Calculated properties

At the PBEsol level, Hf2CSi (Pmc21) shows a mean atomic volume of 13.9 Å³ per atom. According to r2SCAN, hafnium niobium sulfide (Hf$_3$Nb$_2$S$_{10}$) (I4/mmm) has a mean atomic volume of 19.3 Å³ per atom. According to PBE, NbSi$_4$C$_5$ (I-4m2) ([001] axis strained uniaxially by +1%) has a mean atomic volume of 11.3 Å³ per atom. According to PBE, lead hafnium titanium oxide (Pb$_2$HfTiO$_6$) (P4/mmm) (under 5 GPa) has a mean atomic volume of 13.1 Å³ per atom. At the PBE level, Au$_2$AgSn intermetallic (P-6m2) shows a mean atomic volume of 22.4 Å³ per atom. According to SevenNet-0 (machine-learned potential), rocksalt SiC (Fm-3m) has a mean atomic volume of 8.3 Å³ per atom. In the lab, SiC (R3m) shows a volume of 10.33 Å³/atom (diffraction). According to PBEsol, HfGeSi4O12 (C2) (at 6 GPa) has a mean atomic volume of 11.7 Å³ per atom. According to PET-OMAD-S (machine-learned potential), monoclinic MgScTe2I (P2/m) has a mean atomic volume of 28.8 Å³ per atom. At the PBE level, GeSiCSn (Pmm2) shows a mean atomic volume of 18.5 Å³ per atom. According to PBEsol, SnSi$_2$CO$_8$ (P-4m2) has a mean atomic volume of 17.4 Å³ per atom. At the PBE+D3 level, SbTe$_3$ (R3m) (under 8 GPa) shows a mean atomic volume of 27.6 Å³ per atom. According to MACE-MPA-0 (machine-learned potential), SrAl2PbO6 (P4/mmm) has a mean atomic volume of 11.3 Å³ per atom.